| Compound | Symmetry | Case | Functional | Remark | Result | experiment |
|---|---|---|---|---|---|---|
| ordered Ge0.2Si0.8C | I-4, #82 | fixed SnSi4C5 cell | GGA-PBEsol | - | static dielectric constant 11 | - |
| β-Fe2PO5 | I41/amd | - | LDA | - | density of states within about 0.4 eV of the Fermi level 0.592 states/eV per atom; largest spin moment on one atom 3.492 μB | Fe2PO5 (Pnma): ordered moment = 4.22 μB (for Fe, the larger of two iron sites, at 12.1 K) |
| magnesium copper oxide MgCuO2 | R-3m, #166 | - | PET-OMat-S (machine-learned potential) | without LO-TO splitting | highest zone-center phonon frequency 480 cm⁻¹ | - |
| Mo2SSe3 | - | sheet, -0.75% biaxial strain in its plane | rSCAN | - | hole mass (harmonic mean over directions) 0.621 m_e; energy relative to the unstrained cell 1.890 meV/atom; mean in-plane stress, positive in tension -1.175 N/m | - |
| HfWO5 | Pmn21 | +0.5% biaxial strain in the (010) plane | PBE0@PBE | - | calculated smallest direct gap 3.049 eV | - |
| CsH2SbO4 | P21, #4 | biaxial ε_∥ = -0.75%, (001) plane | mBJ | - | mean electron effective mass 1.02 electron masses | - |
| ScLuO3 | P3m1 | +3.6% biaxial strain in the (0001) plane, other dimensions held | SevenNet-0 (machine-learned potential) | - | energy relative to the unstrained cell 37.82 meV/atom; mean in-plane stress, positive in tension 12.77 GPa | - |
| MgZnSi2N4 | Pc, #7 | P = 5 GPa | HSE06@PBE | - | calculated band gap 5.2 eV | - |
| InHF2 | P4/mmm, #123 | biaxial ε_∥ = -1.5%, (001) plane | GGA-PBE | - | volume 16 Å³ per atom | - |
| copper tin phosphide Cu4SnP4 | P-43m, #215 | - | GGA-PBE | - | formation energy 0.1 eV per atom | - |
| PTaSi2 | R3m | at 8 GPa | GGA-PBE | - | lattice constant a 3.081 Å; lattice constant c 21.68 Å; density 7.494 g/cm³; mean distance to the nearest neighbour 2.462 Å; mean distance from the P site to its 6 nearest neighbours 2.436 Å | - |
| lead chloride PbCl2 | Fm-3m, #225 | - | PBE0@PBE | - | calculated band gap 5.0 eV | PbCl2 (Pnma): band gap = 4.86 eV (probably a direct gap, at an unstated temperature, from optical spectra, on microcrystals embedded in NaCl) |